{"compound": "ZrTiO4", "space_group": "P-4m2", "method": "PBEsol", "calculated direct gap E_g,dir [eV]": 2.388, "experiment": "ZrTiO4 (alloy, Pbcn): band gap 3.65 eV (diffuse reflectance at room temperature)"}
{"compound": "trigonal Sc2TeSe", "space_group": "P3m1", "system": "+1.6% biaxial strain in the (0001) plane", "method": "PBE+D3(BJ)", "E_strained − E_unstrained [meV/atom]": 3.256, "mean biaxial stress (tension positive) [GPa]": 1.414}
{"compound": "TiSnTe4", "space_group": "P2/m", "method": "SCAN", "density of electronic states g(E) within roughly 0.2 eV on either side of the Fermi level [states/eV per atom]": 0.477}
{"compound": "trigonal HfSnO2", "space_group": "P321", "method": "LDA", "density of electronic states g(E) within roughly 0.4 eV on either side of the Fermi level [states/eV per atom]": 0.419}
{"compound": "orthorhombic PtNi3", "space_group": "Pmmm", "method": "SCAN", "remark": "doubtful: it includes the strain energy of another functional's geometry", "E_form [eV/atom]": -0.1}
{"compound": "tetragonal RhNiAl2", "space_group": "P4/mmm", "method": "PBE", "frequency of the lowest Γ-point optical mode (negative values denote imaginary frequencies) [cm^-1]": 151.7}
{"compound": "orthorhombic SiGe9", "space_group": "Imm2", "method": "PBEsol", "mass per unit volume [g/cc]": 4.998, "mean nearest-neighbour (NN) spacing [angstrom]": 2.439, "unit cell dimension a [angstrom]": 4.005, "unit-cell parameter b [angstrom]": 20.01, "unit-cell parameter c [angstrom]": 5.653, "mean bond length between the Si site and its 4 nearest neighbours [angstrom]": 2.416}
{"compound": "cubic perovskite LiSrH3", "method": "PBEsol", "average volume per atom [A^3/atom]": 11}
{"compound": "cubic SrTiO3", "method": "PBE", "E_form [eV/atom]": -3.2, "experiment": "formation enthalpy -398.9 kcal/mol"}
{"compound": "SnSi3S8", "space_group": "C2", "method": "PET-OMat-S (machine-learned potential)", "average volume per atom [A^3/atom]": 25}
{"compound": "orthorhombic VW3Ge4Si4", "space_group": "Imm2", "system": "at 5 GPa", "method": "PBE", "longest W–neighbour distance in the first coordination sphere [angstrom]": 2.743, "ΔV/V_0 [%]": -2.528}
{"compound": "HP3-SiS2", "method": "PBEsol", "E_form [eV/atom]": -0.7, "experiment": "SiS2 (Ibam): formation enthalpy -250 kJ/mol (298 K, thermochemical tables)"}
{"compound": "rhombohedral CaTiO3", "space_group": "R3m", "method": "LDA", "calculated direct gap E_g,dir [eV]": 2.946, "experiment": "CaTiO3 (orthorhombic perovskite, Pnma): smallest direct gap 3.5 eV (Gamma-Gamma, approximate)"}
{"compound": "wurtzite SiC", "system": "+1.5% shear strain between [1-100] and [0001]", "method": "PBE", "electron effective mass [m0]": 0.36, "experiment": "unstrained SiC (6H, P63mc): electron mass 0.69 m_e"}
{"compound": "monoclinic BaCuB2O5", "space_group": "C2", "system": "+4.5% biaxial strain in the (001) plane, other dimensions held", "method": "PET-OMat-S (machine-learned potential)", "E_strained − E_unstrained [meV/atom]": 25.83, "mean biaxial stress (tension positive) [GPa]": 6.211}
{"compound": "WTiO4", "space_group": "Cmmm", "method": "PET-OMAD-S (machine-learned potential)", "average volume per atom [A^3/atom]": 11}
{"compound": "Cr2AlB2 MAB phase", "method": "SevenNet-l3i5 (machine-learned potential)", "E_form [eV/atom]": -0.5}
{"compound": "tetragonal Ba2HfO4", "space_group": "I4/mmm", "system": "-1% uniaxial strain along [001]", "method": "PBEsol", "remark": "without LO-TO splitting", "top zone-centre optical mode [cm^-1]": 561}
{"compound": "trigonal Pt3Au2CuSn6", "space_group": "P-3m1", "method": "PBE", "average volume per atom [A^3/atom]": 22}
{"compound": "tetragonal CsRbGe2Br6", "space_group": "P4/mmm", "method": "SevenNet-0 (machine-learned potential)", "E_form [eV/atom]": -1.2}
{"compound": "tetragonal YLuO3", "space_group": "I4/mcm", "system": "on the lattice of LaLuO3", "method": "PBEsol", "mean nearest-neighbour (NN) spacing [angstrom]": 2.203, "mean bond length between the Y site and its 4 nearest neighbours [angstrom]": 2.450}
{"compound": "trigonal ZrSSe", "space_group": "P-3m1", "system": "at 2 GPa", "method": "rev-vdW-DF2", "bulk modulus [GPa]": 49}
{"compound": "tetragonal Fe4RhCo3", "space_group": "P4/mmm", "system": "-3.6% biaxial strain in the (001) plane", "method": "LDA", "magnetic moment per atom [Bohr magnetons per atom]": 2.1}
{"compound": "cubic AuNiZn2", "space_group": "Fm-3m", "method": "MACE-MPA-0 (machine-learned potential)", "average volume per atom [A^3/atom]": 14}